First-principles data

DFT-LDA predicts that FeSi-type RuSi [P213] has a computed lowest direct bandgap of 0.314 eV. Experiment gives it a band gap of 0.31 eV (activated resistivity). SCAN gives trigonal CsAlAsH [P3m1] (+1.6% biaxial strain parallel to (0001)) an average volume per atom of 25.2 Å3/atom. GW (G0W0 from PBEsol) gives orthorhombic strontium zirconium tin oxide Sr2ZrSnO6 [Pmm2] a computed lowest direct bandgap of 5.536 eV. DFT (PBEsol) gives rhombohedral Ga3Sn2 intermetallic [R-3m] a bulk modulus B_0 of 57 GPa. SevenNet-l3i5 (machine-learned potential) predicts that rhombohedral Ga4AlN2As3 [R3m] has an average volume per atom of 18.2 Å3/atom. r2SCAN+SOC gives orthorhombic TiNb6C2N5 [Imm2] a density of states within about 0.4 eV of the Fermi energy of 0.428 states/eV per atom. SCAN+rVV10 gives rhombohedral arsenious oxide [R3m] a computed lowest direct bandgap of 3.333 eV. In experiments on As2O3 (monoclinic, P21/c), the band gap is 4.0 eV. r2SCAN meta-GGA predicts that cubic caesium lead chloride [Pm-3m] (-1% biaxial strain parallel to (001)) has an average volume per atom of 35.8 Å3/atom. As measured, unstrained CsPbCl3 (Pm-3m) has a volume of 35.22 Å³/atom (diffraction). PET-OMAD-S (machine-learned potential) gives monoclinic Cd3Be2STe4 [Cm] an average volume per atom of 26.8 Å3/atom. SOGGA gives rhombohedral magnesium zinc bismuth selenide MgZnBi4Se8 [R3m] (in the MgZnIn4Se8 lattice) a computed electronic band gap of 0.24 eV. DFT-LDA predicts that GePb8C3 [P3m1] (+1% biaxial strain in the (0001) plane) has a computed electronic band gap of 0.00 eV. PET-OMat-S+D3(BJ) (machine-learned potential) gives trigonal hafnium zirconium sulfide HfZrS4 [P-3m1] an average volume per atom of 21.7 Å3/atom. DFT (PBEsol) gives tetragonal Mn2NiMg3 intermetallic [P4/mmm] (in the Mn2NiAl3 lattice) a computed electronic band gap of 0.00 eV. DFT-LDA predicts that tetragonal xenon(II) chloride [I4/mmm] (remark: doubtful) has a CBM effective mass of 0.52 m₀. DFT (PBEsol) predicts that tetragonal FeIr2Zn intermetallic [P4/mmm] (+3% biaxial strain parallel to (001)) has a cell parameter a of 2.797 angstrom, a length of lattice vector c of 6.826 angstrom, a crystallographic density D_x of 15.72 g/cc, a mean nearest-neighbour distance of 2.586 angstrom, a minimum distance from Zn to its nearest neighbors of 2.666 angstrom and a longest Zn–X distance (X = first-shell neighbor) of 2.797 angstrom. HSE06 hybrid DFT predicts that tetragonal Cu5Zn4In intermetallic [P4/mmm] (uniaxial [110] strain of +1.6%) (remark: doubtful) has an E_strained − E_unstrained of 1.255 meV/atom. HSE06 hybrid DFT predicts that tetragonal barium yttrium tin oxide Ba2Y2Sn2O [I4/mmm] (remark: doubtful: it includes the strain energy of another functional's geometry) has an E_form of -1.52 eV atom⁻¹. DFT-LDA predicts that C10H10I4N2Zn [P21/c] has a computed lowest direct bandgap of 1.094 eV. MACE-MPA-0 (machine-learned potential) gives MgZn5Se6 [R3] an E_form of -0.81 eV atom⁻¹. DD-r2SCANH predicts that PbGeBr4 [C2] has a computed lowest direct bandgap of 4.058 eV. DFT-LDA gives trigonal strontium magnesium telluride Sr2MgTe3 [P-3m1] (17% unlike-species pairs, P3m1 ordering) (remark: doubtful: it includes the strain energy of another functional's geometry) an E_form of -1.41 eV atom⁻¹. r2SCAN+rVV10 gives orthorhombic CdZn4SeTe4 [Imm2] an E_form of -0.57 eV atom⁻¹. PET-OMat-S+D3(BJ) (machine-learned potential) predicts that Rb2CaMgSb2 [P-4m2] has a bulk modulus B_0 of 22 GPa. r2SCAN meta-GGA gives Sc3Zr2N4 [R-3m] a computed electronic band gap of 0.00 eV. rev-vdW-DF2 gives trigonal Ti5S2Se4Te4 [P3m1] an E_form of -1.04 eV atom⁻¹. HSE06 hybrid DFT predicts that triclinic SnCdGe2As4 [P1] (remark: doubtful: it includes the strain energy of another functional's geometry) has an E_form of 0.00 eV atom⁻¹. r2SCAN+SOC predicts that EuNiGa6 [P4/mmm] has a magnetization M of 0.85 μB per atom. DFT (PBEsol) predicts that tetragonal palladium silver antimonide Pd2AgSb [P4/mmm] has a bulk modulus B_0 of 140 GPa. DFT (PBEsol) predicts that orthorhombic indium aluminum phosphide InAl5P6 [C222] (-0.75% biaxial strain parallel to (001)) has a CBM effective mass of 0.33 m₀. r2SCAN meta-GGA predicts that Pb2BiNbO6 [C2/m] has a CBM effective mass of 0.47 m₀. r2SCAN meta-GGA gives trigonal Hf3TiC2S2 [P-3m1] (+1.2% biaxial strain parallel to (0001)) a cell parameter a of 3.377 angstrom, a length of lattice vector c of 23.46 angstrom, a crystallographic density D_x of 9.628 g/cc, a mean nearest-neighbour distance of 2.358 angstrom, a minimum distance from Ti to its nearest neighbors of 2.217 angstrom and a longest Ti–X distance (X = first-shell neighbor) of 2.217 angstrom. MACE-MPA-0 (machine-learned potential) predicts that rhombohedral HfZr7C4P [R3m] has a lowest zone-center optical phonon frequency (negative if imaginary) of 104.1 cm-1.